Computed values

Compound & Symmetry & System & Method & Volume per atom [Å^3/atom] & lab value \\
\hline
YCuSi & P-6m2 & non-spin-polarized & DFT-r2SCAN & 19 & YCuSi (P63/mmc): volume = 18.49 Å³/atom (diffraction) \\
perovskite SrCrO3 & - & non-spin-polarized & DFT-r2SCAN & 11 & - \\
Nb5MoSb2 & P4_2/mcm & - & DFT-r2SCAN & 18 & - \\
NaSbF6 & P2_1/c & - & DFT-r2SCAN & 16 & NaSbF6 (Fm-3m): volume = 17.13 Å³/atom (diffraction) \\
BaRh2SiS6 & P1 & - & DFT-r2SCAN & 22 & - \\
YP & F-43m & - & r2SCAN+rVV10 & 31 & YP (Fm-3m): volume = 22.57 Å³/atom (diffraction) \\
Sr4Y2(Se2)(P2Se6)Se4 & P2_1 & - & DFT-r2SCAN & 31 & - \\
GeAs2Se5 & P2_1 & - & r2SCAN+rVV10 & 27 & - \\
Y4B & P2/m & - & DFT-r2SCAN & 28 & - \\
Sn2VO4F & P2_1/c & - & r2SCAN+rVV10 & 13 & - \\
Ba4CaGe & P2_1/m & - & DFT-r2SCAN & 52 & - \\
C10N2SeF6 & P2_1 & - & r2SCAN+D4 & 12 & - \\
Zn3HfPN5 & Pna21 & - & r2SCAN+rVV10 & 11 & - \\
Co2MnSn & Fm-3m & - & DFT-r2SCAN & 13 & volume = 13.57 Å³/atom (diffraction) \\
Th5Pt4Cd & P4/mbm & - & DFT-r2SCAN & 25 & - \\
MgFeAg2 & Pmma & - & DFT-r2SCAN & 16 & - \\